According to LDA, Li4AlTaO6 [Amm2, #38] (remark: doubtful: it includes the strain energy of another functional's geometry) has an energy of formation of -2.80 eV/atom.

According to PBEsol, Sc_Zr in ZrGeO4 [I-4m2, #119] (1 of 5 replaced) has a net spin moment of the cell of 1 μB and a largest spin moment on one atom of 0.124 μB.

At the HSEsol level, ordered Hf0.5Ti0.5VO4 [Pm, #6] shows a net moment of 0.17 μB/atom.

According to PET-OMAD-S (machine-learned potential), CsCl-type CsBr has a bulk modulus of 15 GPa. Measurements on it find a bulk modulus of 16 GPa (cubic, polycrystal, 293 K).

At the PET-MAD-S 1.6+D3(BJ) (machine-learned potential) level, ordered Hf0.5Zr0.5PtSe4 [C2/m, #12] shows a shear modulus (Hill average) of 21.01 GPa, a Young's modulus (Hill average) of 52.93 GPa and a highest zone-centre vibration of the computed cell of 234.4 cm⁻¹.

According to PBE+D3(BJ), Sc2CuS3Se [P-6m2] has a lattice constant a of 3.749 Å and a lattice constant c of 12.00 Å.

According to PBE+D3(BJ), V_B (q = 0) in BP [Imm2, #44] ((110) biaxial strain ε = -1.2%, 32-atom cell, B-rich limit) (remark: doubtful: it includes the strain energy of another functional's geometry) has a defect formation energy of 4.09 eV.

According to PET-MAD-S 1.6 (machine-learned potential), ordered AgMg2GaSe3.5S0.5 [Pm, #6] has an energy of formation of -1.02 eV/atom.

At the PBE level, CsCl-type MgRh [Pm-3m] shows a mean Fermi velocity of 5.737 10⁵ m/s.

According to r2SCAN+rVV10, the (11-20) surface of VWCN [R3m] (9.0 Å film) has a density of states within about 0.2 eV of the Fermi level of 0.530 states/eV per atom.

According to PBE, TiMoSi4 [F222, #22] has a lattice constant a of 4.695 Å, a lattice constant b of 8.286 Å, a lattice constant c of 8.577 Å, a density of 5.099 g/cm³, a mean distance to the nearest neighbour of 2.521 Å and a mean distance from Mo to its 10 nearest neighbours of 2.671 Å.

At the PBE level, a 2D slab of ordered HfTe0.5Se1.5 shows an electron affinity of 4.91 eV.

At the revTPSS level, the (010) surface of Ta2O5 [Pmmn] (19.7 Å film) shows an ionization energy of 5.62 eV.

At the PBE level, Sb substituting for Sn in CsRbSnI6 [F-43m] (1 in 4) shows a net spin moment of the cell of 0.907 μB and a largest spin moment on one atom of 0.101 μB.

At the PBEsol level, a (10-10) slab of Nb2C (≈8-Å-thick layer) shows a work function of 3.38 eV.

According to r2SCAN, the (001) surface plane of clausthalite (PbSe) (15.3 Å thick film) has a computed smallest direct gap of 0.892 eV. In experiments on bulk PbSe (rocksalt, Fm-3m), the smallest direct gap is 0.29 eV (300 K).

At the PBEsol level, a neutral Cd vacancy in CdZn2Se3 [P63mc] (48-atom cell) shows a mean outward shift of the defect site's first shell of neighbours of -0.283 Å and a largest shift of a host atom of 0.301 Å.

According to PBEsol, the Li2Ag5(100) surface [C2/m, #12] (4.9 Å thick film) has a computed band gap of 0.00 eV.

According to PBE, Cd2V2O7 [C2/m, #12] has a density of 4.525 g/cm³, a mean distance to the nearest neighbour of 1.816 Å, a lattice constant a of 7.154 Å, a lattice constant b of 9.173 Å, a lattice constant c of 5.053 Å and a β of the conventional cell of 103.8 °. In experiments on it, a = 7.088, b = 9.091, c = 4.963 Å (on the paper's own axes).

According to PBE, the L10 FeNi(110) surface (7.0 Å thick film) has a surface energy of 2.39 J/m2.

According to r2SCAN, W2MoSi6 [C222] (remark: doubtful: it includes the strain energy of another functional's geometry) has an energy of formation of -0.31 eV/atom.

According to PBE, the (010) surface of Hf4CN [Cmmm] (7.6 Å film) has a mean distance to the nearest neighbour of 2.234 Å, a distance between the film's outermost nuclei of 6.670 Å and a shortest distance between two atoms of 2.198 Å.

At the r2SCAN level, In2GaTe3 [P-3m1, #164] shows an energy of formation of -0.33 eV/atom.

According to PBE, alpha-cristobalite SiO2 [P4_12_12, #92] has a volume of 15.2 Å³/atom. In the lab, SiO2 (P41212) shows a volume of 14.36 Å³/atom (301 K, diffraction).

At the PBE level, the ZnSnAs2(11-20) surface [P3m1, #156] (8.4 Å thick film) shows an electron affinity of 4.40 eV.

According to PBE, Ni_Cu (next to 8 Al and 6 Cu) in RuIrCu6Al8 [Cmmm, #65] (with 8.33% nickel) has a lattice constant a of 6.015 Å, a lattice constant b of 23.57 Å, a lattice constant c of 3.016 Å, a mean distance from the doped site to its 14 nearest neighbours of 2.744 Å and a change in volume per atom of -0.754 %.

At the PBE level, the β-NaFeO2-type ZnGeN2(100) surface (13.5 Å thick film) shows an ionization energy of 5.37 eV.

According to MACE-MPA-0 (machine-learned potential), ordered Zr0.5Ti0.5Se0.5S1.5 [Amm2, #38] has an energy of formation of -1.23 eV/atom.

At the RPBE level, La_Ca (5-fold site) in Ca2Mg4AsN3 [P1, #1] (1 of 6 replaced) shows a net spin moment of the cell of 0.926 μB and a largest spin moment on one atom of 0.174 μB.

At the r2SCAN level, La2HfTiO7 [Imma, #74] (remark: doubtful: it includes the strain energy of another functional's geometry) shows an energy of mixing from La2Hf2O7 and La2Ti2O7 in the Fd-3m structure of 2.887 meV/atom.

At the PBEsol level, the KAgTe(100) surface [P4/nmm, #129] (11.8 Å thick film) shows an ionization energy of 3.58 eV.

According to PBE+D3(BJ), ZrSnN2Cl2 [Pmm2, #25] has a computed band gap of 1.52 eV.